How well do first-principles methods describe La3Re2O10 (C2/m)?

Volume
- calculated, SevenNet-l3i5 (machine-learned potential): 13.7 Å³/atom
- calculated, GGA-PBE: 13.64 Å³/atom
- calculated, r²SCAN: 13.34 Å³/atom
- measured: 13.31 Å³/atom (diffraction)